First-principles data

Within HSE, NiSi2 (space group Fm-3m) (+2.25% shear strain between [110] and [001]) (remark: without LO-TO splitting) is found to have a highest phonon wavenumber at q = 0 (without LO–TO splitting) of 343 1/cm. Within HSE, Zn4SSe3 (space group P3m1) (at 6 GPa) (remark: without LO-TO splitting) is found to have a highest phonon wavenumber at q = 0 (without LO–TO splitting) of 346 1/cm. Within DFT-LDA, Ga2CaS2Te2 (space group C2) (remark: without LO-TO splitting) is found to have a highest phonon wavenumber at q = 0 (without LO–TO splitting) of 361 1/cm. Within MACE-MPA-0 (machine-learned potential), CoLaSi (space group I4_1md) (keeping the LaPdSi lattice) (remark: without LO-TO splitting) is found to have a highest phonon wavenumber at q = 0 (without LO–TO splitting) of 216 1/cm. Within Stillinger-Weber (force field), Zn4CdS3Te2 (space group R3m) (P = 1 GPa) (remark: without LO-TO splitting) is found to have a highest phonon wavenumber at q = 0 (without LO–TO splitting) of 445 1/cm. CsRbLi2S2 (space group P4mm) was studied in r²SCAN (remark: without LO-TO splitting), where its highest phonon wavenumber at q = 0 (without LO–TO splitting) equals 390 1/cm. Within r²SCAN, Mg2K2AsSb (space group P4mm) (remark: without LO-TO splitting) is found to have a highest phonon wavenumber at q = 0 (without LO–TO splitting) of 284 1/cm. ZnHg3S3Te (space group R3m) was studied in PET-MAD-S 1.6 (machine-learned potential) (remark: without LO-TO splitting), where its highest phonon wavenumber at q = 0 (without LO–TO splitting) equals 282 1/cm. Within PET-MAD-S 1.6 (machine-learned potential), InAu3 (space group Pmmn) (under uniaxial strain of -2% in the [001] direction) (remark: without LO-TO splitting) is found to have a highest phonon wavenumber at q = 0 (without LO–TO splitting) of 138 1/cm. YLaK2O4 (space group P2/m) ([010]–[001] shear strain: +1.12%) was studied in GGA-PBEsol (remark: without LO-TO splitting), where its highest phonon wavenumber at q = 0 (without LO–TO splitting) equals 479 1/cm. Within HSE, Ni2Mn (space group Fd-3m) (remark: not the ground state; without LO-TO splitting) is found to have a highest phonon wavenumber at q = 0 (without LO–TO splitting) of 399 1/cm. Pd2Cu2Co (space group P3m1) (P = 16 GPa) was studied in MACE-MPA-0 (machine-learned potential) (remark: without LO-TO splitting), where its highest phonon wavenumber at q = 0 (without LO–TO splitting) equals 290 1/cm. VNb5CN5 (space group P3m1) was studied in PET-OMat-S (machine-learned potential) (remark: without LO-TO splitting), where its highest phonon wavenumber at q = 0 (without LO–TO splitting) equals 680 1/cm. Within PET-OMat-S (machine-learned potential), InY5N6 (space group P2/m) (ε_biax = +1.6% in the (010) plane) (remark: without LO-TO splitting) is found to have a highest phonon wavenumber at q = 0 (without LO–TO splitting) of 537 1/cm. Hg2Cd4S4TeSe (space group P1) (ε_biax = +3% in the (001) plane) was studied in MACE-MPA-0 (machine-learned potential) (remark: without LO-TO splitting), where its highest phonon wavenumber at q = 0 (without LO–TO splitting) equals 242 1/cm. Within GGA-PBEsol, inverse spinel Ga2MgO4 (space group Imma) (remark: without LO-TO splitting) is found to have a highest phonon wavenumber at q = 0 (without LO–TO splitting) of 707 1/cm. In the lab, Ga2MgO4 (alloy, Fd-3m) shows a highest zone-centre phonon of 752.2 cm⁻¹ (Raman). Sn2Rh3Sr (space group P6mm) was studied in PET-OMat-S (machine-learned potential) (remark: without LO-TO splitting), where its highest phonon wavenumber at q = 0 (without LO–TO splitting) equals 233 1/cm. Within vdW-DF3-opt2, Li5Pt (space group P-62m) (remark: without LO-TO splitting) is found to have a highest phonon wavenumber at q = 0 (without LO–TO splitting) of 455 1/cm. BaPtSnGe2 (space group I4mm) was studied in HSE (remark: without LO-TO splitting), where its highest phonon wavenumber at q = 0 (without LO–TO splitting) equals 191 1/cm. Within r²SCAN, Nb2SrO6 (space group C2/m) (remark: without LO-TO splitting) is found to have a highest phonon wavenumber at q = 0 (without LO–TO splitting) of 858 1/cm. As4Se5 (space group P21/m) (at 1.5 GPa) was studied in HSE06+D3(BJ) (remark: without LO-TO splitting), where its highest phonon wavenumber at q = 0 (without LO–TO splitting) equals 274 1/cm. Within r²SCAN, InLaO3 (space group P6_3/mmc) (under uniaxial strain of -1% in the [11-20] direction) (remark: without LO-TO splitting) is found to have a highest phonon wavenumber at q = 0 (without LO–TO splitting) of 634 1/cm. Within r²SCAN, ferroelectric orthorhombic HfO2 (ε_biax = -1% in the (100) plane) (remark: without LO-TO splitting) is found to have a highest phonon wavenumber at q = 0 (without LO–TO splitting) of 753 1/cm. Experimentally, unstrained HfO2 (P21/c) has a highest zone-centre phonon of 773 cm⁻¹ (Raman scattering). Within DFT-LDA, Al4AsP3 (space group P3m1) (remark: without LO-TO splitting) is found to have a highest phonon wavenumber at q = 0 (without LO–TO splitting) of 460 1/cm.